DFT results

Calculations on tetragonal HfZrAlN₃ [I4mm] with DFT (PBE) yield a DOS near E_F (about ±0.2 eV) of 0.189 states/eV per atom.
In experiments on CaO (Fm-3m), the band gap is 7.0 eV. With GW (G₀W₀@PBE), we obtain for rock-salt CaO [Fm-3m] a computed energy band gap of 5.9 eV.
Calculations on tetragonal HfTa₂C₃ [I4/mmm] with DFT (PBEsol) yield a bulk resistivity at room temperature of 18 uOhm cm.
With HSE06@PBE, we obtain for trigonal lithium zirconium nitride [P3̄m1] a computed direct band gap of 3.664 eV.
When ZrC (Fm-3m) is measured, a = 4.69 Å (face-centred cubic) and the density is 6.73 g/cm³ (cubic, 293 K). Calculations on rock-salt zirconium carbide [Fm3̄m] with DFT (PBEsol) yield a cell parameter a of 4.669 angstrom, a D_calc of 6.737 g cm⁻³, a mean NN distance of 2.334 angstrom, a min. Zr–1NN distance of 2.334 angstrom and a longest Zr bond length in the first coordination shell of 2.334 angstrom.
Calculations on cubic Li₂CuSb [F4̄3m] ([111] axis strained by +2%, remaining dimensions unchanged) with DFT (PBEsol) yield a mean NN distance of 2.712 angstrom, a min. Cu–1NN distance of 2.710 angstrom and a longest Cu bond length in the first coordination shell of 2.773 angstrom.
With DFT (PBEsol), we obtain for tetragonal ordered Ga₀.₅Al₀.₅Sb [P4̄m2] a K_0 of 53 GPa.
As measured, ZnSe (F-43m) has a formation enthalpy of -159.1 kJ/mol (298 K). Calculations on zinc-blende ZnSe [F-43m] with MACE-MPA-0 (machine-learned potential) yield an enthalpy of formation of -0.7 eV atom⁻¹.